Computed values

CoCu (C2/m, monoclinic) / EAM (force field) / volume 11 Å³ per atom
TiPtSi₂ (Pmn2₁, orthorhombic), (100) face, 6.0 Å thin film / DFT (LDA) / work function 4.7 eV
Ti4Ge3Si5 (C2), neutral Ti-on-Ge antisite (site 3 of 3), 36-atom cell / DFT-r2SCAN / mean outward shift of the defect site's first shell of neighbours 0.017 Å / largest shift of a host atom 0.162 Å
Ba₂SrPt₃Sb₃ (R32, rhombohedral), (101̄0) face, 6.8 Å thin film / DFT-r2SCAN (remark: doubtful: it includes the strain energy of another functional's geometry) / surface energy 0.7 J/m²
BiSbSeTe₂ (R3m, rhombohedral) / PBE+D3(BJ) / lattice constant a 4.246 Å / lattice constant c 29.65 Å
ScBi2FeO6 (R3), neutral O vacancy (site 1 of 2), 30-atom cell / DFT-PBEsol (remark: not the ground state) / mean outward shift of the defect site's first shell of neighbours 0.042 Å / largest shift of a host atom 0.151 Å
SnHfO₃ (R3̄, rhombohedral), freestanding sheet, 2-layer-thick film / r²SCAN+rVV10 / mean distance to the nearest neighbour 2.087 Å / height between the outermost atoms 11.25 Å / mean spacing of the layers 6.837 Å
SiGe (Cm, monoclinic), neutral missing Ge atom (site 3 of 3), 32-atom host supercell, Ge-rich regime / MACE-MPA-0 (machine-learned potential) / formation energy 2.5 eV
LaPtGe (I4₁md, tetragonal), (110) face, 4.6 Å thin film / r²SCAN+rVV10 (remark: doubtful: it includes the strain energy of another functional's geometry) / surface energy 1.2 J/m²
beta-TaNO (P2₁/c, monoclinic) / PET-OMAD-S (machine-learned potential) / volume 11 Å³ per atom; vs measured: volume = 10.76 Å³/atom (diffraction)
CdZn4S5 (Cm), neutral S vacancy (site 1 of 5), 30-atom cell / DFT-PBE / mean outward shift of the defect site's first shell of neighbours -0.292 Å / largest shift of a host atom 0.511 Å
ZrSnSe₄ (Imma, orthorhombic), (110) face, 5.4 Å thin film / RPBE / ionization energy 5.4 eV
Na₂Ta₂S₅O (I4/mmm, tetragonal) / SevenNet-l3i5 (machine-learned potential) / volume 21 Å³ per atom
Ga₅AlN₆ (P3m1, trigonal), C at the N position (site 5 of 6), 1-in-24 replacement / DFT-PBEsol (remark: doubtful) / net spin moment of the cell 0.489 μB / largest spin moment on one atom 0.141 μB
BeVMn (Ama2, orthorhombic), (010) face, 11.6 Å thin film / DFT-PBEsol (remark: doubtful) / surface energy 3.3 J/m²
Zr₃CN₂ (P3̄m1, trigonal), (101̄0) face, 8.5 Å thin film / optB88-vdW / work function 3.9 eV
IrAl₃ (P6₃/mmc, hexagonal), (112̄0) face, 6.4 Å thin film / DFT (LDA) / surface energy 1.7 J/m²
TiGeO₄ (Cmmm, orthorhombic), neutral missing Ge atom, 24-atom host supercell / RPBE / net spin moment of the cell 4 μB / largest spin moment on one atom 0.830 μB
GaAl₇N₈ (Pmm2, orthorhombic), neutral missing Al atom (site 2 of 5), 32-atom host supercell / DFT-PBEsol / mean outward shift of the defect site's first shell of neighbours 0.236 Å / largest shift of a host atom 0.241 Å
InSbNi₂O₆ (R3, rhombohedral), Sn at the In position, 1-in-4 replacement / DFT-PBEsol (remark: doubtful) / net spin moment of the cell 0.430 μB / largest spin moment on one atom 1.389 μB
RuNiAl4 (R-3m), (11-20) surface, 6.1 Å film / DFT (LDA) (remark: doubtful: it includes the strain energy of another functional's geometry) / surface energy 1.6 J/m²
KScO2 (R-3m) / DFT-HSE06 / calculated band gap 5.4 eV
In₃P₂Sb (I4̄m2, tetragonal) / DFT-PBEsol / lattice constant a 4.311 Å / lattice constant c 18.25 Å
TaW2C3 (P-6m2), (11-20) surface, 8.8 Å film / PET-OMat-S (machine-learned potential) / surface energy 3.3 J/m²
MgCdS₂ (P3m1, trigonal), P at the S position (next to 1 Cd and 3 Mg), 1-in-18 replacement / PET-OMat-S (machine-learned potential) / substitution energy 2.5 eV
zinc-blende GaSb (F-43m) / DFT-PBE (remark: doubtful) / highest zone-centre vibration of the computed cell 194.8 cm⁻¹
Mg₂CdZnS₄ (P3m1, trigonal) / SevenNet-0+D3(BJ) (machine-learned potential) / volume 22 Å³ per atom
TiS₂ (I4₁/amd, tetragonal), vanadium at the Ti position, 1-in-8 replacement / DFT-PBEsol / substitution energy 1.5 eV
AgGaSeTe (Cc, monoclinic), (010) face, 8.6 Å thin film / HSE06@PBE / electron affinity 3.8 eV
VTaC2 (R-3m), (10-10) surface, 5.3 Å film / DFT (LDA) / density of states within about 0.2 eV of the Fermi level 0.499 states/eV per atom
HfZrO₄ (P4̄m2, tetragonal), neutral missing O atom (next to 2 Hf), 24-atom host supercell / DFT-PBEsol / calculated widest gap near the Fermi level 2.771 eV / calculated gap between filled and empty levels 1.138 eV
NbSiC₂ (P3m1, trigonal), (112̄0) face, 8.0 Å thin film / DFT-PBE / mean distance to the nearest neighbour 1.914 Å / distance between the film's outermost nuclei 6.667 Å / shortest distance between two atoms 1.811 Å